Calculated properties

Q: What does PET-OMat-S+D3(BJ) (machine-learned potential) give for ordered CdSe₀.₅Te₀.₅ (space group No. 122)?
A: The ΔEf is -0.4 eV per atom.

Q: What does DFT-PBEsol give for Ra₄TeSeF₄ (space group No. 65)?
A: The ΔEf is -3.0 eV per atom.

Q: What does DFT-HSE06 give for VKI₃ (space group No. 194) (remark: not the ground state)?
A: The net magnetic moment μ is 0.6 μ_B/atom.

Q: What does DFT-PBEsol give for InPdTiZr (space group No. 99)?
A: The product of resistivity and electron mean free path in the ab plane is 10.36 10⁻¹⁶ Ω m², the ρ0λ along c is 14.46 10⁻¹⁶ Ω m², the Poisson's ratio (Voigt–Reuss–Hill average) is 0.336, the longitudinal wave speed cL in a polycrystal is 4.708 km/s, the polycrystalline transverse sound velocity is 2.343 km/s and the θD^el is 298.1 K.

Q: What does DFT-PBEsol give for In₂CdSiO₆ (space group No. 148)?
A: The ΔEf is -1.8 eV per atom.

Q: What does SevenNet-0 (machine-learned potential) give for ReB (space group No. 62)?
A: The average volume per atom is 10 Å^3/atom.

Q: What does DFT (LDA) give for ordered In₀.₂₅Ga₀.₇₅P (space group No. 156) (-2.4% biaxial strain in the (10-10) plane)?
A: The average volume per atom is 20 Å^3/atom.

In experiments on unstrained HfSiO4 (phase not stated), the electronic permittivity is 3.8.
Q: What does r²SCAN+D3(BJ) give for hafnon (HfSiO₄) (+3% biaxial strain in the (001) plane)?
A: The lowest optical phonon frequency at Γ (imaginary shown as negative) is 156.0 cm-1, the direction-averaged optical dielectric constant is 3.679, the long-wavelength index of refraction (isotropic average) is 1.918 and the extraordinary minus ordinary refractive index is 0.070.

Task: estimate the DFT-PBEsol result for Ga₂InB₂Sb₅ (space group No. 160) (at 1.5 GPa).
Answer: average volume per atom 25 Å^3/atom

Q: What does SevenNet-0 (machine-learned potential) give for MoPtNi2 (space group I4/mmm) (remark: doubtful: it relaxed to a cell whose proportions differ from the given one's by over 8%)?
A: The lowest optical phonon frequency at Γ (imaginary shown as negative) is 106.6 cm-1.

Q: What does DFT-PBEsol give for In₂AgSc₃ (space group No. 123)?
A: The lowest optical phonon frequency at Γ (imaginary shown as negative) is 77.67 cm-1.

Task: estimate the DFT-r2SCAN result for AgO (space group No. 131).
Answer: product of resistivity and electron mean free path in the ab plane 22.13 10⁻¹⁶ Ω m² and ρ0λ along c 12.57 10⁻¹⁶ Ω m²

Q: What does DFT-PBEsol give for Ag2ZnSiS2Se2 (space group Fmm2)?
A: The hole conductivity effective mass (directional harmonic mean) is 0.631 m₀, the G_Hill is 20.17 GPa, the isotropic Young's modulus in the Voigt–Reuss–Hill (VRH) scheme is 54.97 GPa, the Poisson's ratio (Voigt–Reuss–Hill average) is 0.363 and the longitudinal wave speed cL in a polycrystal is 4.301 km/s.

Q: What does B3PW91 give for Mg₆SO₃Se₂ (space group No. 1)?
A: The calculated minimum direct band gap is 3.224 eV.

Q: What does PET-OMAD-S (machine-learned potential) give for InSc₂YN (space group No. 123) (+1.5% uniaxial strain along [110], other dimensions held)?
A: The E(ε) − E(0) is 2.800 meV per atom and the longitudinal stress in uniaxial tension (+) or compression (−) is 3.169 GPa.

Task: estimate the TASK result for ordered Cd₀.₅Mg₀.₅Se₀.₂₅S₀.₇₅ (space group No. 5).
Answer: calculated minimum direct band gap 3.730 eV

Task: estimate the PET-MAD-S 1.6 (machine-learned potential) result for pyrite-type SnN₂.
Answer: average lattice thermal conductivity at 300 K 46.84 W/mK and lattice thermal conductivity (κxx + κyy + κzz)/3 at 300 K with one isotope per element 55.88 W/mK

Q: What does DFT-PBEsol give for In6P3Sb2As (space group C2/m)?
A: The N(E) within ~0.4 eV of EF is 0.445 states/eV per atom, the ω_max(Γ) of the simulation cell is 244.9 cm-1 and the alloy formation enthalpy from the C2/m parent compounds In₂PSb and In₂PAs is 7.649 meV per atom.

Q: What does DFT-PBEsol give for AgCuSr (space group No. 187)?
A: The elastic modulus C33 is 49.97 GPa, the elastic modulus C44 is 24.52 GPa, the Drude plasma energy ħω_p averaged over directions is 5.188 eV, the in-plane Drude plasma frequency is 5.607 eV, the ħω_p,c is 4.226 eV and the mean ρ0 × λ over crystal directions is 15.28 10⁻¹⁶ Ω m².

Q: What does DFT-r2SCAN give for Ba3La2Y2O9 (space group R3)?
A: The average volume per atom is 18 Å^3/atom.

Experiment gives CaF2 (cubic, Fm-3m) a refractive index of 1.4338 (single crystal, at 589 nm, 298 K). Experiment gives CaF2 (fluorite, Fm-3m) an electronic permittivity of 2.05 (300 K, FT-IR reflectivity and transmittance with Lorentz fit).
Q: What does EV93 give for CaF₂ (space group No. 62)?
A: The direction-averaged optical dielectric constant is 2.350 and the long-wavelength index of refraction (isotropic average) is 1.533.

As measured, unstrained MnPd (P4/mmm) has a band gap of 0 eV (metallic, no gap).
Q: What does DFT-PBEsol give for B2 MnPd (space group Pm-3m) (+3.6% shear strain between [110] and [001]) (remark: not the ground state)?
A: The calculated band gap is 0.0 eV.

Task: estimate the PET-OMAD-S (machine-learned potential) result for ZrAgInSn (space group Pmmm) (remark: without LO-TO splitting).
Answer: highest phonon wavenumber at q = 0 (without LO–TO splitting) 200 cm-1

Task: estimate the DFT (LDA) result for Sc₂Te (space group No. 139) (-1.5% biaxial strain in the (001) plane).
Answer: N(E) within ~0.2 eV of EF 0.841 states/eV per atom, E(ε) − E(0) 4.274 meV per atom and average in-plane normal stress (+ tensile, − compressive) -2.392 GPa

Task: estimate the DFT-r2SCAN result for MoV₂O₈ (space group No. 35) (-2.25% uniaxial strain along [010]).
Answer: calculated band gap 1.4 eV

Task: estimate the GW (G0W0 from r²SCAN) result for In2GaF5 (space group I4mm) (-1% uniaxial strain along [110]).
Answer: calculated minimum direct band gap 4.973 eV

Experimentally, ZnS (F-43m) has a thermal conductivity of 27 W/(m K) (m-ZnS grade).
Q: What does PET-OMat-S (machine-learned potential) give for zinc-blende ZnS (space group No. 216)?
A: The average lattice thermal conductivity at 300 K is 33.25 W/mK and the lattice thermal conductivity (κxx + κyy + κzz)/3 at 300 K with one isotope per element is 37.21 W/mK.

Q: What does DFT-r2SCAN give for ordered Sn₀.₄Si₀.₆ (space group No. 12)?
A: The lowest optical phonon frequency at Γ (imaginary shown as negative) is 64.99 cm-1, the average lattice thermal conductivity at 300 K is 25.03 W/mK and the lattice thermal conductivity (κxx + κyy + κzz)/3 at 300 K with one isotope per element is 26.70 W/mK.

Task: estimate the TPSS result for Au₂Hf (space group No. 139) (remark: doubtful: it includes the strain energy of another functional's geometry).
Answer: ΔEf -0.6 eV per atom

Q: What does DFT-HSE06 give for CsCl-type CoSi (-0.5% uniaxial strain along [001])?
A: The net magnetic moment μ is 0.5 μ_B/atom.

Q: What does mBEEF give for Y4ZnAl3 (space group P4/mmm) (remark: doubtful: it includes the strain energy of another functional's geometry)?
A: The ΔEf is -0.5 eV per atom.

Q: What does MS-PBEl give for PdTa (space group No. 129)?
A: The N(E) within ~0.2 eV of EF is 0.502 states/eV per atom and the average Fermi velocity is 4.782 10⁵ m/s.